First-principles data

crystal & symmetry & system & experiment & method & remark & result \\
\hline
cubic SrZrO3 & #221 & - & - & WC & - & computed bandgap 3.32 eV \\
SiO2 & P6322 & +2.4% biaxial strain in the (10-10) plane, other dimensions held & unstrained SiO2 (P42/mnm): optical gap = 8.75 eV (single crystal, 290 K, optical absorption threshold) & HSE06@PBE & - & computed E_g^dir 7.142 eV \\
cubic K3Sb & #225 & - & band gap = 1.4 eV (cubic, p-type photocathode) & HSE06 & - & computed E_g^dir 1.477 eV \\
SiGeC14 & Imm2 & - & - & PBE & - & longest C bond length in the first coordination shell 1.798 angstrom \\
Pb2SSe & P4/nmm & - & - & PET-MAD-S 1.6 (machine-learned potential) & doubtful: it includes the strain energy of another functional's geometry & formation energy from the elements -0.69 eV per atom \\
InAl2BP4 & #156 & - & - & HSE06@PBE & - & computed bandgap 0.94 eV \\
Ti3GeO8 & #8 & +3% biaxial strain in the (100) plane, other dimensions held & - & revPBE & doubtful & directionally averaged hole effective mass (harmonic mean) 2.033 m_0 \\
Ta2WSi3C6 & #156 & - & - & PET-OMAD-S (machine-learned potential) & - & formation energy from the elements 0.12 eV per atom \\